V2MoO8 (space group C2/m), 4 GPa by r²SCAN → lattice constant a 19.06 angstrom, cell parameter along the b axis 3.689 angstrom, c-axis lattice parameter 3.818 angstrom, D_calc 4.031 g/cm^3, avg. NN distance r_NN 1.754 angstrom, shortest Mo nearest-neighbour distance 1.844 angstrom
In3GaAl2As6 (space group Cm), +1.2% biaxial strain in the (001) plane by HSE06 → lattice constant a 13.96 angstrom, cell parameter along the b axis 4.206 angstrom, c-axis lattice parameter 11.68 angstrom, D_calc 4.921 g/cm^3, avg. NN distance r_NN 2.511 angstrom, shortest Ga nearest-neighbour distance 2.465 angstrom
AuTlI4 (space group C2/m) by r²SCAN → lattice constant a 8.327 angstrom, cell parameter along the b axis 14.19 angstrom, c-axis lattice parameter 4.552 angstrom, D_calc 6.007 g/cm^3, avg. NN distance r_NN 2.821 angstrom, angle between the a and c axes of the conventional cell 110.9 degrees
CuZnAs (space group P6_3mc) by PBEsol → lattice constant a 4.131 angstrom, c-axis lattice parameter 7.123 angstrom, D_calc 6.430 g/cm^3, avg. NN distance r_NN 2.410 angstrom
Sn7S2Se2Te3 (space group R-3m), under biaxial strain of +2.4% in the (0001) plane by r²SCAN → lattice constant a 4.432 angstrom, c-axis lattice parameter 71.81 angstrom, D_calc 5.857 g/cm^3, avg. NN distance r_NN 3.044 angstrom, shortest S nearest-neighbour distance 2.967 angstrom, distance from sulfur to the furthest atom in its first coordination sphere 2.977 angstrom
NbWMo (space group C2/m), 8 GPa by r²SCAN → lattice constant a 9.509 angstrom, cell parameter along the b axis 4.480 angstrom, c-axis lattice parameter 5.507 angstrom, D_calc 12.92 g/cm^3, avg. NN distance r_NN 2.731 angstrom, shortest Mo nearest-neighbour distance 2.722 angstrom
Ba3SrNb2O9 (space group P6_3/mmc), under biaxial strain of +3% in the (0001) plane by r²SCAN → lattice constant a 6.202 angstrom, c-axis lattice parameter 15.46 angstrom, D_calc 5.348 g/cm^3, avg. NN distance r_NN 2.173 angstrom, shortest Nb nearest-neighbour distance 1.883 angstrom, distance from niobium to the furthest atom in its first coordination sphere 1.883 angstrom; vs measured: unstrained Ba3SrNb2O9 (P63/mmc): a = 6.064, c = 15.38 Å (diffraction)
CsCaSbCl6 (space group P312), under biaxial strain of -0.5% in the (0001) plane by HSE06 → lattice constant a 7.073 angstrom, c-axis lattice parameter 7.717 angstrom, D_calc 2.520 g/cm^3, avg. NN distance r_NN 2.765 angstrom, shortest Sb nearest-neighbour distance 2.659 angstrom, distance from antimony to the furthest atom in its first coordination sphere 2.659 angstrom